- LiI (lithium iodide), (001)-cut slab, roughly 15 angstroms thick: GGA-PBE ionization potential 5.96 eV
- ScInN2 [R-3m], (11-20) surface, 6.5 Å film: GGA-PBEsol ionization potential 4.37 eV
- Cd2SSe (11-20) [P3m1, trigonal], 8.6-Å-thick slab: GGA-PBE ionization potential 5.97 eV
- β-silver aluminum oxide (010), 3.4-Å-thick slab: GGA-PBEsol ionization potential 6.16 eV
- Mo4Se7S [R3m], sheet, 2 layers: HSE06@PBE (remark: doubtful) ionization potential 5.14 eV
- AlBNP [P3m1], (11-20) surface, 9.5 Å film: HSE06@PBE ionization potential 5.49 eV
- B2NP (11-20) [P3m1, trigonal], 5.8-Å-thick slab: GGA-PBE ionization potential 5.28 eV
- rock-salt ScN [Fm-3m], (001) surface, 6.8 Å film: PBE0 ionization potential 4.40 eV
- Mg6S3Te2Se [P31m], (10-10) surface, 6.4 Å film: DFT-LDA ionization potential 6.11 eV
- Sb4Se3Te3 [Pm], sheet, 2 layers: r2SCAN+D4 (remark: doubtful) ionization potential 4.59 eV
- beta-Ga2O3 [C2/m], (100) surface, 17.9 Å film: revPBE ionization potential 6.88 eV
- MgCd5S5Se (10-10) [P31m, trigonal], 18.6-Å-thick slab: r2SCAN+D3(BJ)-ATM ionization potential 6.33 eV
- KCaCO3F [P-6m2], (11-20) surface, 10.3 Å film: HSE06@PBE ionization potential 7.09 eV
- HgMgSe2 (11-20) [R3m, rhombohedral], 4.3-Å-thick slab: r2SCAN+D3(BJ) ionization potential 6.13 eV
- ZrHf3Se8, nanosheet: PBE0@PBE ionization potential 6.41 eV
- 3R-tungsten disulphide, nanosheet, 3-layer: r²SCAN (remark: doubtful) ionization potential 5.27 eV [measured: WS2 (R3m): ionisation energy 5.74 eV (film, 1 layer)]